Computed values

r2SCAN meta-GGA run on lanthanum lutetium titanium oxide (LaLuTi2O6) (P4/mmm, #123) (remark: doubtful: it includes the strain energy of another functional's geometry) finished: E_form = -3.34 eV atom⁻¹
DFT (PBE) run on fluorite calcium fluoride, (001)-plane biaxial strain: +2%, cell clamped out of plane finished: average in-plane normal stress (+ tensile, − compressive) = 3.562 GPa
DFT (PBE) run on Nb2Ni3Ag intermetallic (R-3m, #166) finished: volume per atom = 14.3 Å3/atom
DFT (PBEsol) run on NiO (nickel(II) oxide) (R-3m, #166) finished: cell parameter a = 2.923 Å, c-axis lattice parameter = 7.092 Å, crystal density = 7.092 g/cc, mean nearest-neighbour distance = 2.060 Å; vs experimental value: a = 4.18 Å (NaCl type, rhombohedrally distorted), density = 6.79 g/cm³ (trigonal, 296 K, X-ray density)
PBEsol+D3(BJ) run on H12CuSnN2O6 (P-1), +1.5% biaxial strain in the (100) plane finished: highest spin moment of any atom = 0.593 Bohr magnetons
DFT (PBE) run on lead hafnium ruthenium oxide (Pb2HfRuO6) (I4/m, #87), -1.2% (110) biaxial strain finished: net magnetization = 0.20 μB per atom
SevenNet-0+D3(BJ) (machine-learned potential) run on HfGe2SiO8 (C2/m) finished: G_Hill = 121.6 GPa, E_Hill = 308.0 GPa, ν (Hill average) = 0.266, longitudinal sound velocity vl (polycrystalline) = 7.505 km s⁻¹, transverse wave speed cT in a polycrystalline solid = 4.237 km s⁻¹, Debye temperature ΘD from the average sound velocity = 655.6 K
DFT (PBE) run on Hf2As2S (P-3m1) finished: volume per atom = 24.3 Å3/atom
r2SCAN meta-GGA run on NbMo3C2N2 (Pm, #6) finished: volume per atom = 10.5 Å3/atom
r2SCAN meta-GGA run on Ga (R-3m) finished: volume per atom = 21.7 Å3/atom; vs experimental value: Ga (Cmcm): volume = 18.68 Å³/atom (257 K, diffraction)
rev-vdW-DF2 run on manganese nickel sulfide (MnNiS2) (R3m, #160) (remark: not the ground state) finished: DOS within ~0.2 eV of EF = 0.797 states/eV per atom, average vF = 2.572 10⁵ m/s, degree of spin polarisation around EF = 1.70 %, highest spin moment of any atom = 2.370 Bohr magnetons
r2SCAN meta-GGA run on titanium platinum silicide (TiPtSi) (Pnma, #62), -2.4% (100) biaxial strain finished: first-shell Ti bond distance (max.) = 3.438 Å, out-of-plane strain normal to (100) = 2.329 %
r2SCAN+D3(BJ) run on Nb2CN (Pm, #6), -3% (100) biaxial strain finished: DOS within ~0.4 eV of EF = 0.355 states/eV per atom, energy difference ΔE with respect to the unstrained lattice = 37.38 meV/atom, average in-plane normal stress (+ tensile, − compressive) = -19.08 GPa
DFT (PBEsol) run on NbW intermetallic (Cmm2, #35) finished: crystal density = 13.96 g/cc, mean nearest-neighbour distance = 2.746 Å, cell parameter a = 3.194 Å, b-axis length = 4.529 Å, c-axis lattice parameter = 13.65 Å, average Nb-site bond length (first coordination sphere) = 2.937 Å
DFT (PBEsol) run on Ti2MoWFe8 intermetallic (P3m1, #156) (remark: doubtful) finished: volume per atom = 11.7 Å3/atom
DFT-LDA run on SiO2 (Ima2) finished: volume per atom = 17.6 Å3/atom; vs experimental value: SiO2 (P3221): volume = 13.03 Å³/atom (diffraction)
r2SCAN meta-GGA run on PbGe11 (P3m1) (remark: without LO-TO splitting) finished: highest Γ-point phonon frequency = 285 cm^-1
DFT (PBEsol) run on α-tungsten disilicide finished: E_form = -0.45 eV atom⁻¹; vs experimental value: formation enthalpy = -22.4 kcal/mol (tetragonal)
PET-MAD-S 1.6 (machine-learned potential) run on CuAl intermetallic (R-3m, #166) finished: volume per atom = 13.4 Å3/atom; vs experimental value: CuAl (C2/m): volume = 14.03 Å³/atom (diffraction)
DFT (PBE) run on Hf3Ge (Pm-3n) finished: volume per atom = 20.2 Å3/atom
PBE+U run on TlMnZr2F11 (C2/m) finished: net magnetization = 0.33 μB per atom
DFT-LDA run on Bi2Te3, sheet, +2% biaxial strain in its plane finished: calculated smallest direct gap = 1.003 eV
MACE-MPA-0 (machine-learned potential) run on barium ruthenium tin oxide (Ba2RuSnO6) (P4/mmm, #123) finished: incompressibility = 137 GPa
DFT (PBE) run on tantalum vanadium sulfide (Ta3VS10) (P4mm, #99), under 4 GPa pressure finished: DOS within ~0.4 eV of EF = 0.483 states/eV per atom, degree of spin polarisation around EF = 7.16 %